NbTaSc2N4 in P3m1, #156, P3m1 ordered phase, 30% dissimilar pairs
functional: PET-OMAD-S (machine-learned potential)
compression modulus: 252 GPa

ordered PdGe0.5Si0.5 in Pmc21, #26
functional: WC
remark: doubtful: it includes the strain energy of another functional's geometry
formation energy per atom: -0.5 eV per atom

HfZrPbCaO6 in I-4, #82, in the unit cell of SrPbZrHfO6
functional: DFT-r2SCAN
remark: doubtful
CBM effective mass: 0.47 mₑ

Ge2SnTiO6 in P4/mmm, #123
functional: DFT-PBE
CBM effective mass: 0.29 mₑ

BAlP2 in P-4m2, #115
functional: DFT-PBE
wavenumber of the lowest-lying optical phonon at the Brillouin zone centre (negative if imaginary): 190.6 cm^-1

ordered W0.75Mo0.25S2 in P-6m2, #187, uniaxial strain ε = -0.5% along [1-100]
functional: DFT-HSE06
calculated bandgap energy: 1.4 eV
measured: W0.75Mo0.25S2 (alloy, P63/mmc): band gap 2.27 eV (1 layer, 300 K, scanning tunnelling spectroscopy)

Fe2TiZrH2 in Amm2, #38
functional: DFT-PBE
lattice constant a: 4.193 Å
unit-cell parameter b: 2.995 Å
unit cell dimension c: 10.03 Å
volumetric mass density: 6.662 g cm⁻³
mean NN distance: 1.875 Å

In6IrSi2O8 in Fm-3m, #225, biaxially strained by -3.6% in the (001) plane
functional: revTPSS
remark: doubtful
DOS near E_F (about ±0.4 eV): 0.141 states/eV per atom

CdCo2O3 in C2/m
functional: PET-OMat-S (machine-learned potential)
remark: doubtful
average volume per atom: 11 Å³ per atom

trigonal Se, at 6 GPa
functional: r2SCAN+D3(BJ)
average volume per atom: 22 Å³ per atom
measured: Se (P3221) at ambient pressure: volume 27.10 Å³/atom (diffraction)

Pt2VZrSi2 in Pmn21, #31, FM state
functional: LAK
DOS near E_F (about ±0.4 eV): 0.313 states/eV per atom
spin polarisation in the vicinity of the Fermi level: 7.94 %
highest spin magnetic moment among all atomic sites: 1.647 μ_B

PtVTe4 in C2/m, #12, uniaxial strain ε = -0.75% along [001]
functional: DFT (LDA)
DOS near E_F (about ±0.2 eV): 0.610 states/eV per atom
spin polarisation in the vicinity of the Fermi level: 44.62 %
highest spin magnetic moment among all atomic sites: 1.484 μ_B

YGaN2 in Pmc21
functional: PET-OMat-S (machine-learned potential)
average volume per atom: 15 Å³ per atom

rutile HfO2 in P42/mnm, #136
functional: PW91
structural energy difference relative to the P21/c form: 27.04 meV atom⁻¹

VTi2C3 in I4/mmm, #139
functional: DFT-PBEsol
elastic stiffness constant C33: 609.5 GPa
elastic stiffness constant C44: 186.8 GPa
direction-averaged Drude plasma frequency: 4.450 eV
ω_p (basal plane): 4.344 eV
c-axis unscreened plasma energy: 4.654 eV
product of resistivity and electron mean free path, averaged over directions: 11.71 10⁻¹⁶ Ω m²

Zr2CS MAX phase in P63/mmc, +2.4% biaxial strain in the (11-20) plane, other dimensions held
functional: PW91
DOS near E_F (about ±0.2 eV): 0.214 states/eV per atom

MgCdSn4O6 in P3m1
functional: revPBE
average volume per atom: 19 Å³ per atom

TiZrHf2S8 in P2/m, #10, +4.5% [010] uniaxial strain, lateral dimensions fixed
functional: GW (G0W0@PBE)
calculated bandgap energy: 1.3 eV

RhMnSr3O6 in C2/c, #15
functional: PBE+U
lattice constant a: 9.389 Å
unit-cell parameter b: 9.714 Å
unit cell dimension c: 6.703 Å
interaxial angle β in the conventional cell: 93.00 degrees

L12 Al3Lu, in the unit cell of LuGa3
functional: PBE+D4
Fermi velocity averaged over the Fermi surface: 6.906 10⁵ m/s

ScInNb2S4Se4, sheet
functional: rVV10
remark: doubtful
E_vac − E_F: 5.6 eV

CuAu-ordered GaAlAs2 in P-4m2
functional: DFT-PBE
remark: without LO-TO splitting
ω_max(Γ): 358 cm^-1

BiInSe2Te, sheet
functional: DFT-PBE
remark: doubtful
IP: 5.5 eV

PbO, 2D sheet, uniaxial strain ε_yy = -2.4%, y in-plane and ⊥ shortest lattice vector
functional: HSE03
calculated bandgap energy: 3.5 eV

3C-SiC in F-43m, #216
functional: optB88-vdW
compression modulus: 211 GPa
measured: bulk modulus 220 GPa (β)

TiSi2O6 in C2, #5, (100) plane strained biaxially by +2%, remaining dimensions unchanged
functional: DFT-PBEsol
static ε_r: 5

Mn2RbAsSe in I-4m2, #119
functional: DFT (LDA)
remark: not the ground state
formation energy per atom: 0.2 eV per atom

wurtzite Si0.5Ge0.5
functional: DFT-PBE
structural energy difference relative to the P3m1 form: 4.26 meV atom⁻¹

Mn6SnBi in P-6m2, -3% biaxial strain in the (11-20) plane
functional: DFT-PBEsol
highest spin magnetic moment among all atomic sites: 1.779 μ_B

Zr2CaBaO6 in P4/mmm, #123
functional: DFT-r2SCAN
calculated E_g (direct): 4.121 eV

SnTiSrBaO6 in Pmmm, #47
functional: PET-MAD-S 1.6 (machine-learned potential)
average volume per atom: 13 Å³ per atom

rhombohedral Sb, biaxially strained by -3% in the (10-10) plane
functional: revPBE
remark: doubtful
DOS near E_F (about ±0.2 eV): 0.086 states/eV per atom